PBE run on Cu3Au-type Cu3Pt finished: lowest Γ-point phonon frequency excluding acoustic modes (imaginary reported as negative) = 134.4 cm^-1
PBEsol run on zincblende Si0.5Ge0.5 finished: cell volume per atom = 21.2 Å^3/atom
GW (G0W0@LDA) run on antifluorite Rb2Se (Fm-3m) finished: theoretical bandgap energy = 3.10 eV
PBEsol on HSE06 bands + spin-orbit coupling run on AlN finished: spherically averaged electron mobility μ_n (300 K) = 803.2 cm² V⁻¹ s⁻¹, basal-plane electron mobility at 300 K = 928.5 cm² V⁻¹ s⁻¹, c-axis electron mobility at 300 K = 552.6 cm² V⁻¹ s⁻¹, electron mobility parallel to the applied stress at 300 K = 928.5 cm² V⁻¹ s⁻¹, mean electron mobility transverse to the applied stress at 300 K = 740.6 cm² V⁻¹ s⁻¹, hole mobility μ_h at 300 K (averaged over directions) = 68.80 cm² V⁻¹ s⁻¹; vs experimental value: electron mobility 426 cm²/(V s), hole mobility 14 cm²/(V s) (298 K)
r2SCAN run on cubic SrCsCl3 (Pm-3m) finished: cell volume per atom = 36.4 Å^3/atom
AM05 run on ZnSe, (111) in-plane biaxial strain of +2%, no out-of-plane cell relaxation finished: theoretical bandgap energy = 1.08 eV; vs experimental value: unstrained ZnSe (F-43m): band gap 2.8 eV (bulk)
PET-OMAD-S (machine-learned potential) run on PbS (P63/mmc) finished: formation energy per atom = -0.50 eV atom⁻¹; vs experimental value: PbS (Fm-3m): formation enthalpy -100 kJ/mol (298 K)
PET-OMAD-S (machine-learned potential) run on YB6 (Pm-3m) finished: cell volume per atom = 9.7 Å^3/atom
RPBE run on cubic antiperovskite Ca3NSb, uniaxial strain ε = -0.8% along [001] finished: cell volume per atom = 23.8 Å^3/atom; vs experimental value: unstrained Ca3NSb (Pm-3m): volume 22.87 Å³/atom (diffraction)
PBE0@PBE run on Li8Te3O (Pm-3m) finished: theoretical bandgap energy = 2.91 eV
PBEsol run on cubic SrCl2, (001) in-plane biaxial strain of +3%, no out-of-plane cell relaxation finished: mean nearest-neighbour distance = 3.049 angstrom, smallest first-neighbour distance of chlorine = 3.049 angstrom, distance from chlorine to the furthest atom in its first coordination sphere = 3.049 angstrom
MACE-MPA-0 (machine-learned potential) run on Be (P63/mmc) finished: lowest Γ-point phonon frequency excluding acoustic modes (imaginary reported as negative) = 476.1 cm^-1
GFN1-xTB (tight binding) run on CSi7 (P-4m2) finished: cell volume per atom = 18.8 Å^3/atom
r2SCAN run on C11b CuHf2 finished: average DOS within approximately ±0.2 eV of the Fermi level = 0.459 states/eV per atom, ⟨v_F⟩ = 4.051 10⁵ m/s, polarization-averaged intraband plasma energy = 3.488 eV, in-plane Drude plasma frequency = 3.726 eV, c-axis Drude plasma frequency = 2.955 eV, ρ_0λ averaged over transport directions = 18.96 10⁻¹⁶ Ω m²
PBEsol run on Nb4Si2CN (P-3m1), at the lattice parameters of Nb4Al2CN finished: ab-plane electron-phonon resistivity at 300 K = 31.19 μΩ cm, phonon-induced electrical resistivity in the c direction at 300 K = 82.49 μΩ cm, electron-phonon mass enhancement parameter λ = 0.847, electron mean free path λ (300 K) = 2.928 nm
PBEsol run on cubic BAs (F-43m), (111)-plane biaxial strain: -1.2% finished: hole effective mass m_h* harmonically averaged over directions = 0.232 m_0, strain energy = 5.094 meV atom⁻¹, average in-plane stress (tensile positive) = -4.721 GPa